Simulation summary

Formula  Space group  System  Functional  Remark  Result  experimental value
FeKO3  R3  -  DFT (PBEsol)  -  softest optical mode frequency at q = 0 (negative if unstable) 139.3 1/cm  -
Zr2TiS3Se3  P3m1  -  rVV10  doubtful: the gap is so narrow that the bands may be inverted  electron band mass 0.89 m_0  -
ZnHg4Se2Te3  Imm2  +3% shear strain between [001] and [010]  DFT (PBEsol)  without LO-TO splitting  highest Γ-point phonon frequency 180 1/cm  -
PtLiF6  R-3  -  hybrid DFT (HSE06)  -  density of electronic states g(E) within roughly 0.2 eV on either side of the Fermi level 0.678 states/eV per atom  -
ZnSr2Se2F2  P-4m2  -  mBEEF  -  atomic volume 21.3 Å3/atom  -
WNiO4  P2/c  -2% biaxial strain in the (001) plane  hybrid DFT (HSE06)  not the ground state  softest optical mode frequency at q = 0 (negative if unstable) 97.05 1/cm  -
ZnBe3S2Se2  R3m  -  DFT (PBEsol)  -  theoretical band gap 1.61 eV  -
K2Te  Fm-3m  +4.5% uniaxial strain along [001]  DFT-LDA  -  atomic volume 41.8 Å3/atom  unstrained K2Te (Fm-3m): volume 46.50 Å³/atom (diffraction)
PdHfMg  P4/nmm  -  hybrid DFT (HSE06)  -  ΔH_f -0.62 eV/atom  -
Sc2Sr2Si2PN5  P1  -  MACE-MPA-0+D3(BJ) (machine-learned potential)  without LO-TO splitting  highest Γ-point phonon frequency 808 1/cm  -
Sn2Cu  Pnnm  on the lattice of AuSn2  DFT (PBEsol)  -  density of electronic states g(E) within roughly 0.2 eV on either side of the Fermi level 0.465 states/eV per atom  -
ZnCu2Ni  Fm-3m  -  WC  -  ΔH_f -0.06 eV/atom  -
Al4Cu2Ir  Cmmm  -  DFT (PBEsol)  -  softest optical mode frequency at q = 0 (negative if unstable) 100.3 1/cm; electron-phonon coupling parameter 0.232; 300 K electron mean free path 19.26 nm  -
Cd5S4Se  Cm  +1.5% uniaxial strain along [010]  hybrid DFT (HSE06)  -  unit-cell edge length a 13.90 angstrom; b 4.261 angstrom; cell length c 10.25 angstrom; density 4.865 g/cm³; ⟨d_NN⟩ 2.560 angstrom; d_min(S–first shell) 2.548 angstrom  -
Ga2InSb3  I-4m2  -  SG4  -  ΔH_f -0.04 eV/atom  -
Pd6MgCa  P4/mmm  -  DFT (PBEsol)  -  incompressibility 133 GPa  -
IrScLiP  F-43m  -  DFT-LDA  doubtful: the gap is so narrow that the bands may be crossed or inverted  theoretical band gap 0.04 eV  -
BaScLiSSe2  Cmcm  +2% biaxial strain in the (100) plane  vdW-DF3-opt1  -  atomic volume 23.4 Å3/atom  -
ZnMnCl2  C2/m  on the lattice of MnHgCl2  SevenNet-0 (machine-learned potential)  doubtful: it relaxed to a cell whose proportions differ from the given one's by over 8%  max. Γ phonon freq. (computed cell) 229.2 1/cm  -
CuBS2  I-42d  -  DFT (r2SCAN)  -  unit-cell edge length a 4.987 angstrom; cell length c 9.043 angstrom; density 4.089 g/cm³; ⟨d_NN⟩ 2.027 angstrom; d_min(Cu–first shell) 2.262 angstrom; maximum first-shell Cu–neighbour separation r_max 2.262 angstrom  a = 5.044, c = 8.947 Å (powder X-ray diffraction)
ZnHgMg4O6  P-3m1  -  DFT (PBEsol)  -  ΔH_f -2.11 eV/atom  -
ZrSSe  P3m1  at 1.5 GPa  PBEsol on HSE06 bands+SOC  -  orientation-averaged electron mobility at 300 K 38.22 cm² V⁻¹ s⁻¹; 300 K electron mobility parallel to the basal plane 46.71 cm² V⁻¹ s⁻¹; c-axis component of the electron mobility tensor at 300 K 21.24 cm² V⁻¹ s⁻¹; orientation-averaged mobility of holes at 300 K 62.69 cm² V⁻¹ s⁻¹; in-plane (ab) hole mobility at 300 K 46.04 cm² V⁻¹ s⁻¹; μ_h (∥ c, 300 K) 95.99 cm² V⁻¹ s⁻¹  -
Al2Sn2Se3S  Fmm2  -4.5% uniaxial strain along [010]  OFR2  -  theoretical band gap 0.00 eV  -
PbN3Cl  P21/m  -  LAK  doubtful  hole effective mass (harmonic mean over directions) 0.881 m_0  -